Benchmark for C6H16Cl2P2Sn (P-1)

Volume
- expt.: 11.05 Å³/atom (100 K, diffraction)
- calculated, r2SCAN+rVV10: 10.81 Å³/atom